## Al3BN4 in Imm2
r²SCAN results
mean atomic volume: 9.4 Å^3/atom

## InS₂Sc in No. 160, under an applied pressure of 3 GPa
SevenNet-l3i5 (machine-learned potential) results
mean atomic volume: 21.4 Å^3/atom

## AsNb₂P in No. 8
PBEsol results
mean atomic volume: 16.3 Å^3/atom

## Hf₅Ta₄Ti in No. 123
r2SCAN-L results
mean atomic volume: 20.1 Å^3/atom

## NbW2Mo4 in C2/m
PBEsol results
mean atomic volume: 15.7 Å^3/atom

## HgMgMn₂Te₄ in No. 160
HSE12s results
remark: not the ground state
mean atomic volume: 34.0 Å^3/atom

## ZnSnO3 in Amm2
SOGGA results
mean atomic volume: 16.6 Å^3/atom

## D019 InTi₃ in No. 194, +0.5% uniaxial deformation along [11̄00]
PBEsol results
mean atomic volume: 17.4 Å^3/atom

## magnesium titanate in No. 99
MS2 results
mean atomic volume: 12.3 Å^3/atom
expt.: MgTiO3 (R-3): volume = 10.25 Å³/atom (diffraction)

## Ge₆Hf₄Pt₇ in No. 229, under an applied pressure of 2.5 GPa
PBEsol results
mean atomic volume: 16.2 Å^3/atom

## AgLaNTi in No. 63
r²SCAN results
mean atomic volume: 18.3 Å^3/atom

## Ge₄Pd₇ in No. 44
r²SCAN results
mean atomic volume: 15.4 Å^3/atom